Calculated properties

| crystal | symmetry | system | experimental value | method | remark | result |
|---|---|---|---|---|---|---|
| monoclinic In2V2O3S3 | C2, No. 5 | ferromagnetic | - | DFT (r2SCAN) | - | net spin moment 0.4 μB/atom |
| tetragonal Cs2Ag2TiSe4 | P4_2/mcm, No. 132 | - | - | PET-MAD-S 1.6 (machine-learned potential) | - | stiffness matrix element C44 12.12 GPa; Poisson's ratio from the Hill-averaged bulk and shear moduli 0.268; polycrystalline longitudinal sound velocity 2.878 km/s; transverse wave speed c_T in a polycrystalline solid 1.619 km/s; Debye temperature from elastic constants 171.5 K |
| trigonal Ge2Sn | P-3m1, No. 164 | - | - | DFT (LDA) | - | volume 26 A^3/atom |
| rhombohedral Si2CGe | R3m, No. 160 | - | - | DFT (LDA) | - | electronic density of states near the Fermi level (within about 0.2 eV) 0.208 states/eV per atom |
| tetragonal BaCa2PbS | P4/mmm, No. 123 | - | - | DFT-PBE | - | volume 35 A^3/atom |
| cubic CoNi | Fd-3m, No. 227 | - | Co0.5Ni0.5 (alloy, fcc, Fm-3m): saturation moment per atom 1.173 μB (298 K) | DFT-PBEsol | - | net spin moment 1.1 μB/atom |
| tetragonal CuZr2 | - | - | volume 19.33 Å³/atom (diffraction) | PET-OMat-S (machine-learned potential) | - | volume 19 A^3/atom |
| luzonite-type InGa3As4 | - | -2.4% isotropic strain within the (001) plane | - | DFT (r2SCAN) | doubtful: it includes the strain energy of another functional's geometry | total energy per atom referenced to zero strain 11.49 meV/atom |
| MoCoAl10 | R-3 | +0.8% biaxial strain in the (0001) plane | - | DFT (LDA) | - | volume 14 A^3/atom |
| trigonal AlGaN2 | P3m1, No. 156 | - | - | DFT (r2SCAN) | - | static ε_r 9 |
| Al4Te2SeS | - | free-standing 2D crystal | - | DFT-PBE | - | E_f -0.5 eV atom⁻¹ |
| cubic Be5Pd | F-43m, No. 216 | +1% isotropic strain within the (110) plane | - | DFT-PBEsol | - | electronic density of states near the Fermi level (within about 0.2 eV) 0.150 states/eV per atom |
| trigonal Ga2AlAs3 | P3m1, No. 156 | uniaxial [11-20] strain of +2%, laterally clamped | - | hybrid DFT (HSE06) | - | computed minimum direct band gap 1.379 eV |
| β-silicon carbide | - | uniaxial strain ε = +1.2% along [001] | - | PET-OMat-S (machine-learned potential) | - | total energy per atom referenced to zero strain 1.533 meV/atom; uniaxial stress (tension positive) 3.941 GPa |
| tetragonal CrFeCo3Cu3 | P-4m2, No. 115 | - | - | DFT (LDA) | - | electronic density of states near the Fermi level (within about 0.2 eV) 1.093 states/eV per atom; spin polarisation near the Fermi level -8.60 %; highest spin moment of any atom 2.681 Bohr magnetons |
| tetragonal Mn2NiSi | I-4m2, No. 119 | - | - | PET-OMat-S (machine-learned potential) | - | volume 11 A^3/atom |
| hexagonal NiNbS4 | P-6m2, No. 187 | under biaxial strain of +2.4% in the (0001) plane, other dimensions fixed | - | PBE+D3(BJ) | - | nearest-neighbor distance averaged over all atoms 2.345 Å; minimum first-shell distance around Ni 2.263 Å; d_max from Ni to its first coordination shell 2.263 Å |
| PtSe | P42/mmc | - | - | SCAN | - | volume 21 A^3/atom |
| tetragonal Pb2ZrTiO6 (PZT 50/50) | P4mm, No. 99 | uniaxial strain ε = -0.75% along [100] | - | PET-OMAD-S+D3(BJ) (machine-learned potential) | - | total energy per atom referenced to zero strain 0.423 meV/atom; uniaxial stress (tension positive) -1.335 GPa |
| rutile-type silicon dioxide | - | - | volume 7.77 Å³/atom (diffraction) | LAK | - | volume 8 A^3/atom |
| Ga4TeSe3 | P3m1 | -0.5% uniaxial strain along [0001] | - | r2SCAN+D3(BJ) | - | reciprocal of the direction-averaged inverse hole effective mass 0.207 m₀ |
| tetragonal Pb2SSe | P4/nmm, No. 129 | -1.5% isotropic strain within the (001) plane | - | DFT-PBEsol | - | volume 26 A^3/atom |
| WC-type niobium mononitride | - | -0.5% isotropic strain within the (0001) plane | unstrained NbN (WC type, P-6m2): a = 2.95, c = 2.772 Å (N-deficient, NbN0.80-NbN0.90); unstrained NbN (phase not stated): density 8.4 g/cm³ (298 K) | DFT-PBE | - | length of lattice vector a 2.945 Å; lattice parameter c 2.886 Å; theoretical density 8.191 g cm⁻³; nearest-neighbor distance averaged over all atoms 2.230 Å; minimum first-shell distance around Nb 2.230 Å; d_max from Nb to its first coordination shell 2.230 Å |
| rhombohedral Cu2Se (cuprous selenide) | R-3m, No. 166 | - | - | DFT-PBEsol | without LO-TO splitting | highest phonon wavenumber at q = 0 (without LO–TO splitting) 324 cm-1 |